Ge2NiYZn (I-4m2, #119)
functional: PET-OMat-S (machine-learned potential)
remark: without LO-TO splitting
highest optical phonon frequency at Γ: 255 cm^-1

CdO (Fm-3m), -0.8% biaxial strain in the (001) plane
functional: PET-OMAD-S (machine-learned potential)
remark: without LO-TO splitting
highest optical phonon frequency at Γ: 284 cm^-1
lab value: unstrained CdO (rocksalt, Fm-3m): highest zone-centre phonon 262 cm⁻¹ (infrared measurements)

Mg2O4Si (P-3m1, #164), ε = +3.6% along [11-20], all other strain components zero
functional: r2SCAN
remark: without LO-TO splitting
highest optical phonon frequency at Γ: 968 cm^-1
lab value: unstrained Mg2O4Si (Fd-3m): highest zone-centre phonon 834 cm⁻¹ (Raman)

ordered SnZnS1.5Se0.5 (P3m1, #156)
functional: PET-OMat-S (machine-learned potential)
remark: without LO-TO splitting
highest optical phonon frequency at Γ: 297 cm^-1

Cu2HgS4Ti (I-42m, #121)
functional: r2SCAN
remark: without LO-TO splitting
highest optical phonon frequency at Γ: 408 cm^-1

HfAl2Mn3 (P4/mmm), +5.4% shear strain between [100] and [001]
functional: r2SCAN
remark: without LO-TO splitting
highest optical phonon frequency at Γ: 321 cm^-1

Nb2Ru (P-3m1, #164)
functional: MACE-MPA-0 (machine-learned potential)
remark: without LO-TO splitting
highest optical phonon frequency at Γ: 236 cm^-1

B2W (R-3m, #166)
functional: PBEsol
remark: without LO-TO splitting
highest optical phonon frequency at Γ: 757 cm^-1

Al2CO (R-3m, #166), ε_biax = +3% in the (11-20) plane, all other strains zero
functional: MACE-MPA-0 (machine-learned potential)
remark: without LO-TO splitting
highest optical phonon frequency at Γ: 596 cm^-1

CaLaRu2Sn2 (P4mm, #99), (001)-plane biaxial strain: +1.5%
functional: HSE12s
remark: without LO-TO splitting
highest optical phonon frequency at Γ: 213 cm^-1

ordered Mg0.4Cd0.6S0.6Te0.4 (R3m, #160), under uniaxial strain of -1.6% in the [11-20] direction
functional: PET-OMat-S+D3(BJ) (machine-learned potential)
remark: without LO-TO splitting
highest optical phonon frequency at Γ: 371 cm^-1

Si6CSn2Ge3 (C2), -1.6% biaxial strain in the (001) plane
functional: SevenNet-0 (machine-learned potential)
remark: without LO-TO splitting
highest optical phonon frequency at Γ: 583 cm^-1

beta-Mg2Si
functional: PET-OMAD-S (machine-learned potential)
remark: without LO-TO splitting
highest optical phonon frequency at Γ: 279 cm^-1
lab value: highest zone-centre phonon 267 cm⁻¹ (at 300 K)

CuNiO2 (C2/m, #12), (001)-plane biaxial strain: -0.5%
functional: PBEsol
remark: without LO-TO splitting
highest optical phonon frequency at Γ: 443 cm^-1

TiRu2RhAl2 (Cmmm), +2.4% uniaxial strain along [010]
functional: MACE-MPA-0 (machine-learned potential)
remark: without LO-TO splitting
highest optical phonon frequency at Γ: 315 cm^-1

ordered ScSi0.5Ge0.5Se3 (R3, #146)
functional: LDA
remark: without LO-TO splitting
highest optical phonon frequency at Γ: 456 cm^-1

HfPt3 (Pm-3m, #221), at the lattice parameters of VPt3
functional: HSE06
remark: without LO-TO splitting
highest optical phonon frequency at Γ: 202 cm^-1

BGa2P3 (P3m1, #156), (0001)-plane biaxial strain: -0.75%
functional: r2SCAN
remark: without LO-TO splitting
highest optical phonon frequency at Γ: 727 cm^-1

AgGaHf4 (I422, #97)
functional: PET-MAD-S 1.6 (machine-learned potential)
remark: without LO-TO splitting
highest optical phonon frequency at Γ: 246 cm^-1

Br2H4NiO2 (C2/m, #12)
functional: PBEsol
remark: without LO-TO splitting
highest optical phonon frequency at Γ: 3426 cm^-1

Pb2Sn2SeSTe2 (Pm)
functional: PBEsol
remark: without LO-TO splitting
highest optical phonon frequency at Γ: 158 cm^-1

L21 AlPd2Zr
functional: r2SCAN
remark: without LO-TO splitting
highest optical phonon frequency at Γ: 242 cm^-1

ordered ZnS0.25Se0.25Te0.5 (P3m1, #156)
functional: r2SCAN
remark: without LO-TO splitting
highest optical phonon frequency at Γ: 310 cm^-1

CoCrNb (Imma, #74), at a pressure of 6 GPa
functional: PET-OMat-S (machine-learned potential)
remark: without LO-TO splitting
highest optical phonon frequency at Γ: 341 cm^-1